Simulation summary

PbZrO3 in Amm2, -3% biaxial strain in the (001) plane by HSE06@PBE → calculated band gap 3.74 eV
Fe (iron) in #225, -0.8% equibiaxial strain in (001) by LDA (remark: doubtful) → density of states within about 0.2 eV of the Fermi level 1.553 states/eV per atom, mean Fermi velocity 4.038 10⁵ m/s
ordered AlTe0.5Se0.5 in #160 by vdW-DF-C09 → elastic constant C13 10.75 GPa, elastic constant C33 33.33 GPa, elastic constant C44 6.33 GPa
K2NiF4-type strontium orthostannate in #139 by CHGNet 0.3.0 (machine-learned potential) → volume 15.4 Å³ per atom
Na6CdI8 in #225 by PBEsol → static permittivity 7.3
CsRbBr8 in Pc by PBE → density 3.447 g/cm³, mean distance to the nearest neighbour 2.761 Å, lattice constant a 9.896 Å, lattice constant b 8.288 Å, lattice constant c 10.83 Å, β of the conventional cell 111.6 °
zinc-blende indium antimonide in #216, +0.8% uniaxial deformation along [111] by RPBE → volume 38.0 Å³ per atom [experiment: unstrained InSb (F-43m): volume = 33.85 Å³/atom (diffraction)]
BaSrHfTiO6 in #47, -1.5% uniaxial deformation along [001] by PBE (remark: doubtful: the result may have an error that comes from the set-up or the analysis) → mean electron mass 0.68 electron masses